First-principles data

[HSE06] Ag2AlBS4 (I-4): highest vibration at Γ, without the longitudinal shift, in HSE06 = 633 cm⁻¹, scattering efficiency of the strongest Raman line between 150 and 450 cm⁻¹ in HSE06 = 243.4 10⁻⁹ per cm and steradian, scattering efficiency of all the Raman lines between 150 and 450 cm⁻¹, longitudinal ones aside, in HSE06 = 398.0 10⁻⁹ per cm and steradian, share of the strongest Raman line between 150 and 450 cm⁻¹ in the spectrum's area, in HSE06 = 32 %, strongest Raman line between 150 and 450 cm⁻¹ in HSE06 = 305 cm⁻¹
[G0W0 with spin-orbit coupling] Ca4Ta2O9 (calcium tantalum oxide) (P-3c1): calculated band gap = 7.0 eV
[Boltzmann equation in r2SCAN+U] Mn2GeO4 (Fd-3m) (remark: without scattering by spins): ratio of the best direction's lattice thermal conductivity to the worst's at 300 K by the Boltzmann equation in r2SCAN+U = 1.00, lattice thermal conductivity in its worst direction at 300 K by the Boltzmann equation in r2SCAN+U = 11.39 W/(m K), mean lattice thermal conductivity in r2SCAN+U at 300 K = 11.39 W/(m K)
[r2SCAN] Li6MgAl2 (R-3m): root-mean-square Fermi velocity = 7.02 10⁵ m/s, plasma frequency along a = 4.29 eV, plasma frequency along b = 4.29 eV, plasma frequency along c = 5.35 eV
[HSE06] Mg5OS4 (I-4m2): calculated band gap = 4.5 eV
[the Boltzmann equation for a metal (on r2SCAN's electron-phonon coupling, with PBEsol's spin-orbit correction)] Sc5Sb4S (I4/mmm): mean free path of electrons at 300 K in r2SCAN, with any correction for spin-orbit coupling = 5.4 nm, phonon-limited resistivity at 300 K = 88.64 μΩ cm, resistivity at 300 K of a square wire 8 nm wide in r2SCAN, with any correction for spin-orbit coupling = 117.0 μΩ cm, Drude lifetime of the electrons at 300 K in r2SCAN, with any correction for spin-orbit coupling = 8.0 fs, ratio of the highest to the lowest resistivity by direction in r2SCAN, with any correction for spin-orbit coupling = 1.48, phonon-limited resistivity at 300 K along the best direction in r2SCAN, with any correction for spin-orbit coupling = 79.04 μΩ cm
[r2SCAN] intermetallic ScZr7 (Immm): energy of formation = 0.0 eV/atom
[r2SCAN+rVV10] Na3NdBr6 (sodium neodymium bromide) (R3) (remark: 4f moments left out): net moment = 0.0 μB/atom
[r2SCAN+rVV10] Ag3Pb2Cl7 (silver lead chloride) (Cmc21), (100)-oriented surface: ionization energy = 6.5 eV
[anisotropic Eliashberg theory in r2SCAN] Sc2TiN3 (C2/m), spin-orbit: if heavy: superconducting temperature by anisotropic Eliashberg theory in r2SCAN, with any correction for spin-orbit coupling = 0.3 K
[r2SCAN] β-MoB2 (R-3m): resistivity at 300 K of a square wire 8 nm wide in r2SCAN, with any correction for spin-orbit coupling = 11.5 μΩ cm, Drude lifetime of the electrons at 300 K in r2SCAN, with any correction for spin-orbit coupling = 12.6 fs, phonon-limited resistivity at 77 K by Ziman's formula in r2SCAN, with any correction for spin-orbit coupling = 0.66 μΩ cm, plasma energy in r2SCAN, with any correction for spin-orbit coupling = 6.29 eV, rise of the phonon-limited resistivity with temperature at 300 K in r2SCAN, with any correction for spin-orbit coupling = 0.459 % per K, ratio of the highest to the lowest resistivity by direction = 2.05
[Boltzmann equation in the hybrid HSE06] monoclinic AlNbO4 (C2/m): share of the lattice thermal conductivity that is tunnelling between modes at 300 K by the Boltzmann equation in HSE06 = 2.37 %, ratio of the best direction's lattice thermal conductivity to the worst's at 300 K by the Boltzmann equation in HSE06 = 1.45, lattice thermal conductivity in its worst direction at 300 K by the Boltzmann equation in HSE06 = 15.04 W/(m K), mean width of the phonons, as a share of their frequency, in HSE06 at 300 K = 1.3 %, mean lattice thermal conductivity at 300 K by the Boltzmann equation in HSE06 = 17.39 W/(m K); vs experiment: thermal conductivity 2 W/(m K) (polycrystal, 90.6% dense, 298 K, laser flash with DSC heat capacity)
[r2SCAN+rVV10] Th5SbTe4 (P4/mmm): net moment = 0.0 μB/atom
[r2SCAN] intermetallic SrAg2In3 (C2/m), (11-3)-oriented surface: work function = 3.8 eV
[r2SCAN] intermetallic Y3TaPd12 (P4/mmm): energy of formation = -0.8 eV/atom
[r2SCAN+rVV10] SbTeSe3 (P-1), (101) surface: ionization energy = 5.2 eV
[PBE0] ScAlCO (R-3m): net moment = 0.0 μB/atom
[r2SCAN] HgTl5Te2 (I4/mcm), (101) surface (remark: perhaps lowered by a distortion): surface energy = 0.2 J/m2
[r2SCAN+U] Sr4Cu2O7 (strontium copper oxide) (C2/m): shear modulus = 35 GPa, Young's modulus = 90 GPa
[AMSET (on r2SCAN's bands)] Ba2Cu2O3 (barium copper oxide) (C2/m): mobility of electrons in the photodiode = 8.1 cm²/(V s), mobility of holes in the photodiode = 0.6 cm²/(V s)
[DD-RSH-CAM with spin-orbit coupling] chalcopyrite CuAlSe2 (I-42d): calculated band gap = 3.0 eV; vs experiment: band gap 2.71 eV (chalcopyrite)
[r2SCAN] Ti2AsTe2 (R-3m): bulk modulus = 32 GPa
[r2SCAN] AgZn2AlSe4 (I-42m): lattice thermal conductivity along a at 300 K by the Boltzmann equation in r2SCAN = 3.28 W/(m K), lattice thermal conductivity along b at 300 K by the Boltzmann equation in r2SCAN = 3.28 W/(m K), lattice thermal conductivity along c at 300 K by the Boltzmann equation in r2SCAN = 2.83 W/(m K), free path beyond which half of the heat is carried at 300 K by the Boltzmann equation in r2SCAN = 75.1 nm, mean lattice thermal conductivity with one isotope of each element at 300 K by the Boltzmann equation in r2SCAN = 3.17 W/(m K), share of the heat-carrying phonons' scattering that is by four-phonon collisions at 300 K by the Boltzmann equation in r2SCAN = 21.6 %
[r2SCAN with the coupling to phonons] BaNi8P4 (I4/m): Sommerfeld coefficient γ in r2SCAN, with any correction for spin-orbit coupling = 26.43 mJ/(mol K²)